Task: estimate the DFT-r2SCAN result for ThB₂ (thorium diboride) [P6/mmm].
Answer: average volume per atom 13.6 Å^3/atom

Task: estimate the DFT-r2SCAN result for LiVNi₄Ga₄ [R3̄m].
Answer: average volume per atom 12.2 Å^3/atom

Task: estimate the r²SCAN+U result for Ni₃F₁₀ [P1̄].
Answer: average volume per atom 11.6 Å^3/atom

Task: estimate the DFT-r2SCAN result for Pb₂PdTeO₆ [R3̄].
Answer: average volume per atom 13.7 Å^3/atom

Q: What does r²SCAN+U give for CoVAs2O6 [P4122]?
A: The average volume per atom is 16.8 Å^3/atom.

Task: estimate the DFT-r2SCAN result for RuRh₄Ga₅ [R3̄m].
Answer: average volume per atom 13.5 Å^3/atom

Q: What does r²SCAN+rVV10 give for BeF2 [P-62c]?
A: The average volume per atom is 11.0 Å^3/atom.
In experiments on BeF2 (P6222), the volume is 12.43 Å³/atom (diffraction).

Q: What does DFT-r2SCAN give for TlGaSe2 [I-4m2]?
A: The average volume per atom is 26.4 Å^3/atom.
In the lab, TlGaSe2 (I4/mcm) shows a volume of 26.01 Å³/atom (diffraction).

Task: estimate the DFT-r2SCAN result for rock-salt silicon carbide.
Answer: average volume per atom 8.2 Å^3/atom
Measurements on SiC (R3m) find a volume of 10.33 Å³/atom (diffraction).

Task: estimate the DFT-r2SCAN result for TiFeGe [Pnma].
Answer: average volume per atom 14.3 Å^3/atom

Task: estimate the r²SCAN+rVV10 result for PbMgGe₂O₆ [P3̄].
Answer: average volume per atom 12.4 Å^3/atom

Task: estimate the DFT-r2SCAN result for NaAuF₄ (sodium tetrafluoroaurate) [I4/mcm].
Answer: average volume per atom 13.7 Å^3/atom
Experiment gives NaAuF4 (I4/mcm) a volume of 13.90 Å³/atom (diffraction).

Q: What does r²SCAN+rVV10 give for Rb₄Cu₄Br₁₁ [P4/mmm]?
A: The average volume per atom is 28.0 Å^3/atom.

Q: What does r²SCAN0 give for MgSiO₃ (magnesium metasilicate) [Pna2₁]?
A: The average volume per atom is 10.3 Å^3/atom.
Experiment gives MgSiO3 (Pbca) a volume of 10.39 Å³/atom (diffraction).

Task: estimate the DFT-PBE result for La3Pu2Sb3 [P63/mcm].
Answer: average volume per atom 31.6 Å^3/atom

Q: What does DFT-PBE give for CaP (calcium monophosphide) [P6̄2m]?
A: The average volume per atom is 24.2 Å^3/atom.

Task: estimate the DFT-r2SCAN result for WCo [P4/mmm].
Answer: average volume per atom 13.2 Å^3/atom

Task: estimate the DFT-PBE result for LiCrAs [P4/nmm].
Answer: average volume per atom 15.5 Å^3/atom

Task: estimate the DFT-r2SCAN result for LuGe [Pnma].
Answer: average volume per atom 20.9 Å^3/atom

Task: estimate the r²SCAN+rVV10 result for K₂CaMgBi₂ [Pccm].
Answer: average volume per atom 36.5 Å^3/atom

Task: estimate the r²SCAN+D4 result for (P₃N₃Br₂Cl₄)(Br₂) [Cm].
Answer: average volume per atom 26.2 Å^3/atom

Q: What does DFT-r2SCAN give for W₂IrB₆ [Cmcm]?
A: The average volume per atom is 9.4 Å^3/atom.

Task: estimate the DFT-HSE06 result for Pd₂TeO₆ [P312].
Answer: average volume per atom 11.8 Å^3/atom

Q: What does r²SCAN+U give for Al₃VO₆ [R3]?
A: The average volume per atom is 8.9 Å^3/atom.

Task: estimate the DFT-r2SCAN result for GdScRu₆C₂ [Fm3̄m].
Answer: average volume per atom 13.8 Å^3/atom

Q: What does r²SCAN+U give for KMnWF₆ [P4mm]?
A: The average volume per atom is 16.4 Å^3/atom.

Task: estimate the DFT-r2SCAN result for Al₂O₃ (aluminum oxide) [Cmc2₁].
Answer: average volume per atom 13.1 Å^3/atom
Experimentally, Al2O3 (R-3c) has a volume of 8.47 Å³/atom (diffraction).

Q: What does DFT-r2SCAN give for YSiF7 [P21]?
A: The average volume per atom is 12.3 Å^3/atom.

Task: estimate the DFT-HSE06 result for SrTaBO₅ [C2/c].
Answer: average volume per atom 11.6 Å^3/atom

Task: estimate the DFT-HSE06 result for SrReO3N [P41].
Answer: average volume per atom 15.1 Å^3/atom

Task: estimate the DFT-r2SCAN result for MgRu₅Sn₄ [R3̄m].
Answer: average volume per atom 16.1 Å^3/atom

Task: estimate the r²SCAN+rVV10 result for Rb₂AgAuI₆ [C2/m].
Answer: average volume per atom 39.6 Å^3/atom